Simulation summary

Compound  Space group  Case  measured  Theory  Remark  Average volume per atom [Å3/atom]
rock-salt RbF  Fm-3m  -  volume = 22.43 Å³/atom (diffraction)  RPBE  -  26.0
V3Mn3YGe6  P6mm  -  -  r²SCAN  doubtful  15.1
CsCl-type AuLu  -  (001) in-plane biaxial strain of +1%  unstrained AuLu (Pm-3m): volume = 21.35 Å³/atom (diffraction)  r²SCAN  -  21.7
Ge5S4Se  Immm  -  -  GGA-PBE  -  20.6
Ru3Re  P63/mmc  -  -  GGA-PBEsol  -  13.6
BiCa4As  I4mm  under 1.5 GPa  -  GGA-PBEsol  -  28.3
MnTaZr  Imma  (010) in-plane biaxial strain of -1%  -  GGA-PBE  -  17.2
Ni3Co3Fe2  P-4m2  (001) in-plane biaxial strain of +0.5%  -  LDA  -  10.2
Ti3Bi4O12  C2/m  (001) in-plane biaxial strain of -0.8%  unstrained Ti3Bi4O12 (Fmmm): volume = 12.97 Å³/atom (diffraction)  GGA-PBE  -  13.3
HfGeN2  C2/m  -  -  PET-OMat-S (machine-learned potential)  -  12.9
Ga5InN6  P2/m  -  -  PET-MAD-S 1.6 (machine-learned potential)  -  9.9
Hf3Ti3C4  P3m1  -  -  r²SCAN  -  13.9